Relaxed structures from a DFT study of K on W's site in WS2 (P63/mmc)

They can include metastable forms and reference structures, such as a clean host or a free molecule. Learned potentials proposed many of the starting structures, and made any amorphous part.

A periodic cell (KS36W17, charge -4, net moment 1 μB), relaxed in DD-RSH-CAM with forces of up to 0.10 eV/Å left:
54
Lattice="9.5115 0 0 4.7557 8.2372 0 0 0 12.4942" pbc="T T T"
S 1.796 0.799 1.498
S 7.732 0.799 1.489
S 4.764 0.903 1.538
S 9.522 3.89 1.501
S 7.963 6.421 1.543
S 11.093 6.415 1.539
S 3.174 3.657 1.599
S 6.375 3.654 1.595
S 4.772 6.434 1.603
W 3.243 1.781 3.119
W 6.279 1.784 3.116
W 4.774 4.581 3.119
W 7.955 4.666 3.117
W 11.093 4.654 3.118
W 6.44 7.287 3.122
W 9.522 7.32 3.116
W 12.615 7.278 3.122
K 9.509 1.815 3.156
S 3.173 3.656 4.638
S 6.377 3.652 4.636
S 4.772 6.432 4.642
S 4.768 0.899 4.693
S 7.966 6.421 4.69
S 11.091 6.413 4.694
S 1.823 0.785 4.761
S 7.708 0.78 4.769
S 9.523 3.916 4.754
S 3.174 1.83 7.812
S 6.341 1.826 7.809
S 9.513 1.831 7.811
S 4.76 4.579 7.808
S 7.923 4.576 7.814
S 11.097 4.577 7.811
S 6.336 7.319 7.814
S 9.513 7.323 7.81
S 12.68 7.327 7.807
W 1.591 0.916 9.366
W 4.761 0.917 9.367
W 7.929 0.918 9.366
W 3.179 3.666 9.367
W 6.341 3.656 9.366
W 9.516 3.665 9.367
W 4.753 6.409 9.367
W 7.929 6.413 9.367
W 11.102 6.41 9.366
S 3.171 1.829 10.924
S 6.343 1.824 10.928
S 9.514 1.829 10.92
S 4.762 4.576 10.926
S 7.923 4.575 10.916
S 11.097 4.577 10.919
S 6.338 7.321 10.921
S 9.514 7.322 10.924
S 12.68 7.325 10.923

A periodic cell (KS36W17, charge +1), relaxed in DD-RSH-CAM:
54
Lattice="9.5115 0 0 4.7557 8.2372 0 0 0 12.4942" pbc="T T T"
S 1.976 0.653 1.421
S 7.553 0.684 1.419
S 9.487 4.145 1.421
S 4.761 0.885 1.604
S 3.116 3.621 1.646
S 6.362 3.632 1.636
S 4.749 6.417 1.62
S 7.978 6.433 1.593
S 11.059 6.418 1.598
K 9.534 1.857 2.603
W 7.936 4.68 3.146
W 6.43 7.276 3.131
W 12.593 7.294 3.14
W 3.229 1.745 3.188
W 6.278 1.757 3.181
W 4.743 4.561 3.166
W 11.058 4.673 3.181
W 9.515 7.326 3.187
S 1.675 0.85 4.667
S 7.875 0.886 4.65
S 3.135 3.644 4.696
S 6.369 3.649 4.685
S 9.503 3.789 4.674
S 4.754 6.432 4.673
S 4.768 0.9 4.769
S 7.931 6.421 4.763
S 11.102 6.439 4.759
S 3.168 1.823 7.801
S 6.343 1.822 7.8
S 9.511 1.829 7.806
S 4.755 4.573 7.793
S 7.932 4.572 7.797
S 11.089 4.571 7.797
S 6.341 7.325 7.799
S 9.508 7.321 7.802
S 12.681 7.326 7.797
W 4.761 0.92 9.347
W 3.175 3.665 9.339
W 6.347 3.664 9.338
W 4.76 6.411 9.34
W 7.93 6.409 9.343
W 11.102 6.409 9.341
W 1.59 0.919 9.353
W 7.933 0.919 9.351
W 9.516 3.666 9.351
S 3.172 1.833 10.895
S 6.339 1.834 10.893
S 9.51 1.83 10.906
S 4.754 4.576 10.889
S 7.918 4.577 10.891
S 11.102 4.579 10.891
S 6.338 7.314 10.893
S 9.511 7.317 10.893
S 12.681 7.315 10.891

A periodic cell (KS36W17, charge -3), relaxed in DD-RSH-CAM with forces of up to 0.11 eV/Å left:
54
Lattice="9.5115 0 0 4.7557 8.2372 0 0 0 12.4942" pbc="T T T"
S 1.817 0.78 1.477
S 7.731 0.805 1.489
S 4.771 0.891 1.524
S 9.51 3.942 1.475
S 7.949 6.426 1.549
S 11.083 6.442 1.53
S 3.122 3.633 1.615
S 6.358 3.654 1.602
S 4.756 6.421 1.603
W 3.255 1.736 3.122
W 6.268 1.777 3.118
K 9.536 1.851 3.119
W 4.741 4.565 3.12
W 7.928 4.669 3.12
W 11.058 4.697 3.119
W 6.413 7.276 3.121
W 9.52 7.331 3.12
W 12.608 7.284 3.122
S 3.121 3.635 4.625
S 6.358 3.653 4.635
S 4.756 6.419 4.641
S 4.774 0.888 4.716
S 7.949 6.425 4.692
S 11.083 6.438 4.71
S 1.818 0.78 4.763
S 7.733 0.802 4.752
S 9.509 3.94 4.765
S 3.171 1.829 7.815
S 6.341 1.828 7.815
S 9.512 1.831 7.814
S 4.756 4.577 7.813
S 7.924 4.575 7.816
S 11.096 4.577 7.814
S 6.338 7.322 7.817
S 9.51 7.323 7.816
S 12.681 7.326 7.812
W 1.589 0.919 9.367
W 4.76 0.919 9.368
W 7.931 0.92 9.367
W 3.175 3.665 9.367
W 6.342 3.661 9.367
W 9.515 3.666 9.367
W 4.756 6.41 9.367
W 7.928 6.41 9.367
W 11.101 6.41 9.366
S 3.17 1.829 10.922
S 6.343 1.827 10.924
S 9.512 1.831 10.921
S 4.757 4.575 10.921
S 7.924 4.574 10.917
S 11.097 4.577 10.918
S 6.339 7.322 10.919
S 9.512 7.32 10.919
S 12.681 7.324 10.919

A periodic cell (KS36W17, charge -1, net moment 2 μB), relaxed in DD-RSH-CAM:
54
Lattice="9.5115 0 0 4.7557 8.2372 0 0 0 12.4942" pbc="T T T"
S 1.81 0.779 1.491
S 7.704 0.787 1.488
S 4.754 0.899 1.549
S 9.505 3.931 1.494
S 7.954 6.425 1.536
S 11.078 6.418 1.546
S 6.371 3.648 1.598
S 3.156 3.655 1.595
S 4.757 6.443 1.599
W 3.223 1.77 3.119
W 6.277 1.765 3.12
K 9.509 1.83 3.132
W 4.76 4.579 3.119
W 7.951 4.677 3.12
W 11.07 4.655 3.119
W 6.441 7.293 3.118
W 9.509 7.321 3.118
W 12.589 7.298 3.118
S 6.37 3.647 4.641
S 3.156 3.654 4.643
S 4.757 6.444 4.638
S 4.754 0.897 4.687
S 7.955 6.425 4.7
S 11.078 6.418 4.69
S 1.819 0.773 4.751
S 7.696 0.782 4.756
S 9.505 3.938 4.752
S 3.171 1.831 7.817
S 6.34 1.83 7.817
S 9.512 1.83 7.814
S 4.756 4.576 7.815
S 7.925 4.576 7.817
S 11.097 4.576 7.816
S 6.34 7.321 7.818
S 9.511 7.323 7.817
S 12.682 7.322 7.816
W 1.59 0.92 9.368
W 4.76 0.921 9.368
W 7.931 0.92 9.367
W 3.175 3.666 9.368
W 6.344 3.665 9.368
W 9.516 3.666 9.366
W 4.76 6.41 9.367
W 7.929 6.41 9.367
W 11.102 6.41 9.367
S 3.17 1.831 10.919
S 6.341 1.83 10.919
S 9.511 1.831 10.921
S 4.755 4.576 10.92
S 7.926 4.576 10.917
S 11.097 4.577 10.918
S 6.34 7.321 10.918
S 9.512 7.321 10.918
S 12.681 7.321 10.918

A periodic cell (KS36W17, charge -2, net moment 3 μB), relaxed in DD-RSH-CAM:
54
Lattice="9.5115 0 0 4.7557 8.2372 0 0 0 12.4942" pbc="T T T"
S 1.806 0.787 1.47
S 7.717 0.796 1.466
S 4.762 0.895 1.545
S 9.51 3.924 1.471
S 11.082 6.428 1.546
S 3.148 3.65 1.599
S 6.365 3.65 1.599
S 4.757 6.436 1.601
S 7.947 6.423 1.55
W 3.229 1.764 3.12
W 6.278 1.769 3.119
K 9.511 1.832 3.12
W 4.752 4.574 3.12
W 7.949 4.658 3.12
W 11.067 4.661 3.12
W 6.422 7.3 3.12
W 9.514 7.325 3.12
W 12.597 7.298 3.121
S 3.148 3.649 4.641
S 6.365 3.65 4.64
S 4.757 6.435 4.641
S 4.764 0.894 4.695
S 7.948 6.421 4.69
S 11.082 6.426 4.695
S 1.807 0.786 4.77
S 7.718 0.795 4.773
S 9.51 3.922 4.769
S 3.171 1.831 7.816
S 6.341 1.83 7.816
S 9.512 1.831 7.812
S 4.755 4.577 7.813
S 7.925 4.576 7.815
S 11.097 4.576 7.814
S 6.339 7.322 7.816
S 9.51 7.322 7.817
S 12.682 7.323 7.814
W 1.589 0.92 9.368
W 4.76 0.92 9.368
W 7.931 0.92 9.367
W 3.176 3.665 9.367
W 6.343 3.665 9.367
W 9.516 3.665 9.367
W 4.759 6.41 9.367
W 7.928 6.41 9.367
W 11.102 6.41 9.367
S 3.17 1.831 10.921
S 6.342 1.83 10.921
S 9.511 1.831 10.922
S 4.756 4.576 10.922
S 7.925 4.575 10.918
S 11.097 4.577 10.918
S 6.34 7.321 10.919
S 9.511 7.32 10.918
S 12.682 7.322 10.919
